First-principles data

PBEsol+DMFT run on Co₂NiAg intermetallic (space group P2₁/m) finished: largest lasting magnetic moment of any d shell in the paramagnetic regime = 1.186 μB, max. d-shell μ_inst = 1.706 μB, mass enhancement factor = 3.111
vdW-DF run on Zn₃SSeTe (space group Imm2), +3% strain along [010], no Poisson relaxation finished: harmonic average of the effective mass of holes over crystal directions = 0.270 mₑ
PBEsol run on TaNbAu8 (space group P4/m) finished: atomic volume = 17.1 Å³/atom
PBEsol run on HfFeCoSi (space group P4222) finished: formation energy from the elements = -0.47 eV atom⁻¹
MACE-MPA-0 (machine-learned potential) run on Ge5Si10C (space group P3m1) finished: C44 = 36.65 GPa, VRH Poisson's ratio = 0.257, theoretical Vickers hardness (H_v, empirical model) = 6.518 GPa, v_L (polycrystal) = 6.262 km s⁻¹, transverse acoustic velocity v_T in polycrystalline form = 3.580 km s⁻¹, θ_D^el = 434.8 K
PBEsol run on AgFe₂SbTe₄ (space group Aem2), (001) in-plane biaxial strain of -2.4% finished: unit cell dimension a = 8.496 Å, lattice constant b = 8.569 Å, lattice parameter c = 12.57 Å, mass density = 6.182 g/cc, mean nearest-neighbour (NN) spacing = 2.567 Å, smallest first-neighbour distance of iron = 2.491 Å
PBEsol run on CaTaNO₂ (space group Imma) finished: harmonic average of the effective mass of holes over crystal directions = 0.260 mₑ
PBEsol run on MgSnS2 (space group P4/nmm), on the lattice of MgSnSe2 finished: electron effective mass m* = 0.44 mₑ
PBEsol run on Ti₅TeS₃ (space group Cm) finished: atomic volume = 16.9 Å³/atom
r2SCAN run on U₂BiN₂ (uranium bismuth nitride) (space group I4/mmm), (001) in-plane biaxial strain of +0.8% finished: net magnetization = 0.63 μB per atom
PBEsol run on CaIn₂SiO₆ (space group Cc), (001) in-plane biaxial strain of -2.4% finished: atomic volume = 12.6 Å³/atom
PET-OMat-S (machine-learned potential) run on MnWCr₁₀ intermetallic (space group P-1) finished: atomic volume = 12.0 Å³/atom
AM05 run on MgZr₃Ir₂NiGa₂ (space group Amm2) finished: DOS within ~0.2 eV of E_F = 0.592 states/eV per atom
HSE12s run on ordered Ag₂FeSnSe₃.₅S₀.₅ (space group Pm), pressure: 4 GPa finished: net magnetization = 0.00 μB per atom
WC run on YVNi₂Sn₂ intermetallic (space group R3m) finished: theoretical min. direct gap = 0.733 eV
r2SCAN run on CaMgCo₂Si₂ (calcium magnesium cobalt silicide) (space group P-3m1), pressure: 6 GPa finished: DOS within ~0.2 eV of E_F = 0.316 states/eV per atom, spin polarization near E_F = 30.48 %, highest spin moment of any atom = 0.568 μB
MACE-MPA-0 (machine-learned potential) run on NiCo₂HfO₆ (nickel cobalt hafnium oxide) (space group R3), (0001) biaxial strain, ε_∥ = +2.4%, ε_⊥ = 0 finished: strain-induced change in total energy = 12.63 meV/atom, average of the two in-plane principal stresses (tension taken as positive) = 7.733 GPa
PET-OMat-S (machine-learned potential) run on RhCu₅ intermetallic (space group Cmmm) finished: atomic volume = 12.3 Å³/atom
PBEsol run on TaNb₂W₃Al₂ intermetallic (space group C2), constrained to the TaMo₂W₃Al₂ lattice finished: theoretical band-gap energy = 0.00 eV
BEEF-vdW run on Cu2InGaO4 (space group P-6m2) finished: formation energy from the elements = -1.23 eV atom⁻¹
LDA run on La₃Au₂Pb₄ intermetallic (space group C2/m) finished: DOS within ~0.2 eV of E_F = 0.481 states/eV per atom
r2SCAN run on HfMnCoPt intermetallic (space group Pmmm), (001) in-plane biaxial strain of +1% finished: net magnetization = 1.01 μB per atom
r2SCAN run on Lu₆WO₁₂ (lutetium tungsten oxide) (space group R-3) finished: atomic volume = 12.9 Å³/atom
PBEsol run on Sr₂OsBiO₆ (strontium osmium bismuth oxide) (space group R-3) finished: net magnetization = 0.30 μB per atom
r2SCAN run on SnO₂ (tin oxide) (space group I4/m) finished: theoretical band-gap energy = 2.57 eV; vs expt.: SnO2 (P42/mnm): band gap = 3.5 eV (approximate)
WC run on Hf2AlO (space group P63/mmc) (remark: without LO-TO splitting) finished: highest-frequency Γ mode without LO–TO splitting = 475 cm-1
HSE06 run on Ba2BO3Br (space group P321) finished: theoretical min. direct gap = 4.173 eV
HSE06 run on ordered Cs₀.₅Rb₀.₅KPtTe₂ (space group C2), (010) biaxial strain, ε_∥ = +1%, ε_⊥ = 0 finished: theoretical band-gap energy = 1.63 eV
LDA run on InSc₃O₆ (indium scandium oxide) (space group Cm), constrained to the InGa₃O₆ lattice finished: theoretical min. direct gap = 3.752 eV
r2SCAN run on WSnPt2S8 (space group C2/m) finished: mass density = 6.056 g/cc, mean nearest-neighbour (NN) spacing = 2.421 Å, unit cell dimension a = 12.21 Å, lattice constant b = 7.151 Å, lattice parameter c = 7.218 Å, interaxial angle β in the conventional cell = 124.3 degrees
PBEsol run on LaScO₃ (lanthanum scandium oxide) (space group R-3c) finished: atomic volume = 13.1 Å³/atom; vs expt.: LaScO3 (Pnma): volume = 13.31 Å³/atom (diffraction)
r2SCAN run on Mn₃FeGe₂F₁₂ (space group C2) finished: net magnetization = 1.06 μB per atom